Measurements on BaSnO3 (Pm-3m) find a volume of 13.87 Å³/atom (diffraction). DFT-PBE predicts that cubic BaSnO3 (space group Pm-3m) has a mean atomic volume of 15 Å³ per atom.